## niobium pentoxide (P2/m), -3% uniaxial strain along [010]
r2SCAN results
lattice constant a: 3.878 Å
lattice constant b: 3.737 Å
lattice constant c: 6.662 Å
density: 4.657 g/cm³
mean distance to the nearest neighbour: 1.898 Å
shortest distance from O to its first shell of neighbours: 1.896 Å
experiment: Nb2O5 (P2/m): a = 21.08, b = 3.83, c = 19.33 Å (298 K, powder X-ray diffraction, on the paper's own axes); unstrained Nb2O5 (H-Nb2O5, P2/m): density 4.55 g/cm³

## NbSiAs (P4/nmm)
PBEsol results
volume: 16 Å³/atom
experiment: volume 16.04 Å³/atom (diffraction)

## molybdenum disilicide (Fm$\bar{3}$m)
r2SCAN results
density of states within about 0.2 eV of the Fermi level: 0.820 states/eV per atom
mean Fermi velocity: 4.611 10⁵ m/s
energy relative to the P6222 structure: 840.9 meV/atom

## ordered Sn$_{2.5}$Ge$_{0.5}$C$_2$ (R3m), +0.75% biaxial strain in the (0001) plane
rev-vdW-DF2 results
strain normal to the (0001) plane: -0.918 %

## InAlPAs (R3m)
PBEsol results
density: 4.276 g/cm³
mean distance to the nearest neighbour: 2.470 Å
lattice constant a: 4.073 Å
lattice constant c: 20.09 Å
mean distance from the As site to its 4 nearest neighbours: 2.535 Å

## silica (P3$_1$21)
LDA results
lattice constant a: 4.877 Å
lattice constant c: 5.382 Å
density: 2.699 g/cm³
mean distance to the nearest neighbour: 1.613 Å
shortest distance from Si to its first shell of neighbours: 1.613 Å
longest distance from Si to its first shell of neighbours: 1.619 Å
experiment: a = 4.9, c = 5.39 Å (quartz), density 2.65 g/cm³ (β-quartz (low-temperature, trigonal), 298 K)

## ordered Sn$_{0.5}$Si$_{0.5}$Ge$_2$Pb (Amm2), -0.75% biaxial strain in the (010) plane
LAK results
remark: doubtful: the average over energy may be far from the value at the Fermi level itself, and can even change the other way
density of states within about 0.2 eV of the Fermi level: 0.051 states/eV per atom

## Pb$_2$BiNbO$_6$ (P4/mmm), at 6 GPa
PBEsol results
density of states within about 0.2 eV of the Fermi level: 0.230 states/eV per atom

## zinc oxide (P4$_2$/mnm), -2.25% uniaxial strain along [100], other dimensions held
PBEsol results
lowest optical phonon at the zone centre (negative if imaginary): 39.37 cm⁻¹

## hafnium silicate (F$\bar{4}$3m), -2.25% biaxial strain in the (001) plane, other dimensions held
PBEsol results
calculated band gap: 5.9 eV
experiment: unstrained HfSiO4 (amorphous): band gap 6.0 eV

## HfWN2 (P-6m2)
PBEsol results
density of states within about 0.2 eV of the Fermi level: 0.323 states/eV per atom
mean Fermi velocity: 2.842 10⁵ m/s

## ordered Al$_{0.75}$In$_{0.25}$N (Pm$\bar{3}$m)
r2SCAN results
calculated band gap: 2.8 eV

## SiGe (Cm), +2.4% biaxial strain in the (001) plane
PBEsol results
longest distance from Ge to its first shell of neighbours: 2.494 Å
strain normal to the (001) plane: -1.476 %

## K$_2$Sr$_8$Si$_3$S$_5$ (Fmm2), at 1 GPa
PBE+SOC results
remark: doubtful: the average over energy may be far from the value at the Fermi level itself, and can even change the other way
density of states within about 0.4 eV of the Fermi level: 0.468 states/eV per atom

## tetragonal SRO (I4/mcm), +1.5% biaxial strain in the (001) plane
PET-OMat-S (machine-learned potential) results
energy relative to the unstrained cell: 4.056 meV/atom
mean in-plane stress, positive in tension: 3.377 GPa

## NbMo3S8 (Pmm2), +4.5% shear strain between [100] and [001]
r2SCAN+D3(BJ) results
mean distance to the nearest neighbour: 2.396 Å
shortest distance from Mo to its first shell of neighbours: 2.391 Å
longest distance from Mo to its first shell of neighbours: 2.429 Å

## tetrairon nitride (Pm$\bar{3}$m), -0.5% uniaxial strain along [001]
PBE results
density of states within about 0.2 eV of the Fermi level: 0.871 states/eV per atom
spin polarisation near the Fermi level: -66.18 %
largest spin moment on one atom: 2.943 μB
experiment: unstrained Fe4N (Pm-3m): ordered moment 2 μB (for Fe, face-centre site next to N, approximate)

## ordered Cd$_{0.5}$Hg$_{0.5}$Se (R3m)
PBE+D3(BJ) results
remark: doubtful: it includes the strain energy of another functional's geometry
formation energy: -0.3 eV/atom

## Ga$_2$Hf$_3$C$_4$P (R3m)
PBEsol results
volume: 13 Å³/atom

## Mg16La6CrCd6 (Fm-3m)
PBE results
net magnetic moment: 0.1 μB/atom

## TaPF (P3m1), +2% uniaxial strain along [1-100]
r2SCAN+rVV10 results
density of states within about 0.2 eV of the Fermi level: 0.636 states/eV per atom
mean Fermi velocity: 3.816 10⁵ m/s

## ordered InTe$_{0.5}$Se$_{0.25}$S$_{0.25}$, 2D sheet, +1.5% uniaxial strain along a shortest lattice vector, other dimensions held
PBE results
remark: doubtful
electron affinity: 4.4 eV

## Cd$_3$SSe$_2$ (I4/mmm)
PBEsol results
density: 6.766 g/cm³
mean distance to the nearest neighbour: 2.737 Å
lattice constant a: 3.935 Å
lattice constant c: 16.71 Å
mean distance from the Cd site to its 6 nearest neighbours: 2.784 Å

## Ba$_2$NbSnO$_6$ (P4/mmm), +1.6% biaxial strain in the (110) plane
revTPSS results
remark: doubtful
density of states within about 0.2 eV of the Fermi level: 0.117 states/eV per atom

## hcp platinum
PBE results
mean Fermi velocity: 3.635 10⁵ m/s
energy relative to the fcc structure: 61.58 meV/atom

## Sc2InAlO6 (P-6m2)
r2SCAN results
density: 4.654 g/cm³
mean distance to the nearest neighbour: 1.998 Å
lattice constant a: 3.387 Å
lattice constant c: 11.77 Å
mean distance from the In site to its 5 nearest neighbours: 2.046 Å

## Cs2PdI6 (I4/mmm), +1% biaxial strain in the (001) plane
GW (G₀W₀@PBE) results
calculated smallest direct gap: 0.959 eV

## TaNbRu$_5$Pt (Pmm2)
AM05 results
formation energy: -0.3 eV/atom

## AlB3P4 (P-6m2)
PBE+D3(BJ) results
volume: 18 Å³/atom

## TiSSe (P3m1)
r2SCAN+rVV10 results
density of states within about 0.2 eV of the Fermi level: 0.185 states/eV per atom
mean Fermi velocity: 3.576 10⁵ m/s

## CuGaBr$_4$, 2D sheet, +2% biaxial strain in its plane
HSE06 results
calculated smallest direct gap: 1.901 eV

## VSiC$_2$ (P6$_3$mc)
PBE results
density: 3.849 g/cm³
mean distance to the nearest neighbour: 1.915 Å
lattice constant a: 3.121 Å
lattice constant c: 10.54 Å
mean distance from the V site to its 4 nearest neighbours: 1.968 Å